Formula & Symmetry & System & Method & Result & experiment \\
\hline
Al16 Mn1 O64 Si16 Sr7 & P$\bar{3}$ & - & r2SCAN & formation energy -3.21 eV per atom & - \\
Bi1 O2 Sc2 & I4/mmm & - & PBEsol & ρ$_{calc}$ 6.57 g/cm^3; energy above the lowest-energy combination of other phases -11 meV atom⁻¹; DOS at the Fermi level 0.11 per eV per atom & - \\
Bi4Nb2O11 & P-1 & - & HSE06 & calculated E$_g$ (direct) 3.52 eV & - \\
FePd2Se2 & Ibam & - & r2SCAN & net spin moment 0.00 Bohr magnetons per atom & - \\
Dy1 Pb1 Pd1 & P$\bar{6}$2m & - & r2SCAN & ρ$_{calc}$ 11.75 g/cm^3; energy above the lowest-energy combination of other phases -52 meV atom⁻¹; DOS at the Fermi level 0.29 per eV per atom & - \\
Ag1 Al1 Se4 Sn1 & I$\bar{4}$ & elements: metals & r2SCAN & formation energy of the most stable exchange antisite pair 0.25 eV & - \\
Fe2CoGa & F-43m & - & r2SCAN & mean atomic volume 11.8 Å³/atom & Fe2CoGa (Fm-3m): volume = 11.99 Å³/atom (diffraction) \\
Sc7AsS5 & Cmcm & - & r2SCAN+rVV10 & crystal elongation from the Wulff construction 1.16; Wulff shape flatness 1.06; Wulff area fraction of the main facet family 47 %; area-averaged γ of the equilibrium crystal shape (ECS) 1.05 J/m2; formation energy of a 5 nm nanoparticle -1.753 eV per atom; sphericity of the Wulff shape 0.87 & - \\
ordered Mg$_{0.25}$Zn$_{0.75}$O & Pmn2$_1$ & - & HSE06 & calculated E$_g$ (direct) 3.19 eV; ρ$_{calc}$ 4.96 g/cm^3; energy above the lowest-energy combination of other phases 18 meV atom⁻¹ & Mg0.25Zn0.75O (alloy, P63mc): band gap = 3.83 eV (film, optical absorption) \\
Ba1 Ru4 Sn6(110) surface & I$\bar{4}$2m & - & RPBE & E$_{surf}$ 0.91 J/m2 & - \\
CdAs$_2$ (cadmium diarsenide) & P4$_3$2$_1$2 & - & r2SCAN & bulk modulus K 50 GPa & - \\
Al1 B4 Ti3 & P$\bar{6}$m2 & - & r2SCAN+rVV10 & bulk modulus K 193 GPa & - \\